Calculated properties

GW (G0W0@PBE) gives AlGa₃O₆ (No. 8) a theoretical lowest direct band-gap energy E_dir of 4.809 eV. Experimentally, Al0.5Ga1.5O3 (alloy, monoclinic beta, C2/m) has a band gap of 5.15 eV (film, XPS energy loss onset).
GW (G0W0@PBE) gives wurtzite lithium fluoride (under biaxial strain of +1% in the (112̄0) plane) a theoretical lowest direct band-gap energy E_dir of 11.98 eV. Measurements on unstrained LiF (Fm-3m) find a band gap of 13.7 eV (single crystal, optical absorption).
DFT (PBEsol) gives Mg₆CdZnO₈ (No. 123) (uniaxial ε_[001] = +2%, ε⊥ = 0) a theoretical lowest direct band-gap energy E_dir of 3.038 eV.
HSE06@PBE predicts that Na6LiAgS4 (C2/m) (+2% biaxial strain in the (010) plane, other dimensions held) has a theoretical lowest direct band-gap energy E_dir of 3.429 eV.